formula	space group	case	theory	remark	result	observed
SnI2	-	sheet	DFT-HSE06	-	calculated Eg 2.67 eV	-
Ga₅AlN₆	#156	-	DFT-PBEsol	-	calculated Eg 2.11 eV	-
Ir2NiCu	I4/mmm	-	MACE-MPA-0 (machine-learned potential)	-	C44 141.8 GPa; polycrystalline Poisson's ratio ν (Hill average) 0.331; longitudinal wave speed cL in a polycrystal 4.864 km s⁻¹; isotropic aggregate VS 2.444 km s⁻¹; θD^el 347.0 K	-
zinc-blende ZnS	F-43m	-2.4% biaxial strain in the (001) plane	GW (G₀W₀@LDA)	-	calculated Eg 3.40 eV	unstrained ZnS (β, F-43m): band gap = 3.6 eV (0 K)
PbTiO₂S	#123	pressure: 2.5 GPa	PET-OMat-S (machine-learned potential)	without LO-TO splitting	ω_max(Γ) 388 cm⁻¹	-
ZnTeO₄	#216	-	DFT-PBE	-	ΔEf -0.58 eV per atom	-
ordered W₀.₅Mo₀.₅O₃	#74	[001] axis strained uniaxially by +1.2%	PET-OMAD-S (machine-learned potential)	-	cell volume per atom 14.1 Å3/atom	-
Zr2TiGeO8	Cm	+3% biaxial strain in the (100) plane, other dimensions held	TPSS	doubtful	orientationally averaged effective hole mass (harmonic average) 7.291 m_e	-
PbSrZr₂O₆	#123	pressure: 9 GPa	DFT-PBE	-	calculated Eg 3.21 eV	-
BiSbSeTe₂	-	two-dimensional crystal	DFT-PBEsol	doubtful	valence band maximum below the vacuum level 5.22 eV	-
GaAlO₃	#31	+1% equibiaxial strain in (001)	DFT-PBE	-	calculated min. direct gap 2.261 eV	GaAlO3 (alloy, R-3c): band gap = 6.45 eV (film, XPS energy-loss onset)
Al7P2As5	R3m	+0.5% biaxial strain in the (0001) plane	DFT (LDA)	doubtful	CBM effective mass 0.36 m_e	-
ordered W₀.₅Mo₀.₅Se₂	-	two-dimensional crystal, under an in-plane biaxial strain of +3%	HSE06@PBE	-	valence band maximum below the vacuum level 5.45 eV	-
Sc2AlN3	Immm	-	SevenNet-l3i5+D3(BJ) (machine-learned potential)	-	G_VRH 139.9 GPa; isotropic Young's modulus in the Voigt–Reuss–Hill (VRH) scheme 342.2 GPa	-
copper (Cu)	#225	-	DFT-PBE	-	incompressibility 138 GPa	bulk modulus = 142 GPa (isothermal)
K₂AgF₃	#164	-	DFT-PBE	-	cell volume per atom 18.3 Å3/atom	-
Pd₇Se₂	#14	-3.6% equibiaxial strain in (010)	PET-OMat-S (machine-learned potential)	-	E(ε) − E(0) 16.37 meV atom⁻¹; ⟨σ∥⟩ (tension positive) -4.553 GPa	-
In₂GaSe₃	#164	-	DFT-PBEsol	-	mass density 6.444 g/cm^3; nearest-neighbor distance averaged over all atoms 2.834 Å; cell parameter a 4.034 Å; unit cell dimension c 9.803 Å; average nearest-neighbor distance at the 6-coordinate Se site 2.846 Å	-
C15 CaAl₂	-	pressure: 0.5 GPa	CHGNet 0.3.0 (machine-learned potential)	without LO-TO splitting	ω_max(Γ) 300 cm⁻¹	-
Ge₂ZrSnO₆	#160	+2% equibiaxial strain in (101̄0)	B3LYP	-	calculated Eg 3.91 eV	-
AlB₅N₆	#38	pressure: 4 GPa	rev-vdW-DF2	doubtful	CBM effective mass 0.86 m_e	-
FeWSn₂	#4	+1.6% equibiaxial strain in (010)	DFT-PBE	-	cell volume per atom 18.5 Å3/atom	-
FePtNi	#44	-	DFT-PBE	-	ΔEf -0.16 eV per atom	-
CSi₃O₈	#12	-	DFT-PBEsol	without LO-TO splitting	ω_max(Γ) 982 cm⁻¹	-
Y₂AlBN₄	#8	pressure: 10 GPa	DFT-PBE	doubtful	orientationally averaged effective hole mass (harmonic average) 1.894 m_e	-
TaIrAl₂	#119	-	DFT-PBEsol	-	ΔEf -0.43 eV per atom	-
zinc silicon nitride (ZnSiN₂)	#187	-	DFT-PBEsol	doubtful	mean density of states in a window of roughly ±0.2 eV centred on EF 0.107 states/eV per atom	-
monoclinic tungstia	#14	-0.8% equibiaxial strain in (001)	DFT-PBEsol	-	E(ε) − E(0) 0.393 meV atom⁻¹; ⟨σ∥⟩ (tension positive) -0.281 GPa	-
B2 nickel monoaluminide	-	-1% equibiaxial strain in (110)	DFT-PBE	-	mean density of states in a window of roughly ±0.2 eV centred on EF 0.421 states/eV per atom; Fermi velocity averaged over the Fermi surface 6.940 10⁵ m/s; E(ε) − E(0) 2.657 meV atom⁻¹; ⟨σ∥⟩ (tension positive) -3.403 GPa	-
Ti₂TaW₃	#156	+1.6% equibiaxial strain in (0001)	DFT-r2SCAN	-	calculated Eg 0.00 eV	-
MnP-type nickel monosilicide	#62	-	GFN1-xTB (tight binding)	doubtful: it relaxed to a cell whose proportions differ from the given one's by over 8%	cell volume per atom 13.9 Å3/atom	volume = 12.09 Å³/atom (diffraction)
AgAu2	Immm	-3% biaxial strain in the (001) plane	EAM (force field)	-	cell volume per atom 16.6 Å3/atom	-